Benchmark for UFeGa5 (P4/mmm)

Lattice constant c: calculated: GGA-PBEsol 6.593 Å | measured: 6.734 Å (HoGa5Co type)
Band gap: calculated: AM05 0.00 eV; r²SCAN 0.00 eV; DFT-LDA 0.00 eV; optB88-vdW 0.00 eV; GGA-PBEsol 0.00 eV; PBEsol+SOC 0.00 eV | measured: 0 eV (a metal, no gap)
Lattice constant a: calculated: GGA-PBEsol 4.2 Å | measured: 4.261 Å (HoGa5Co type)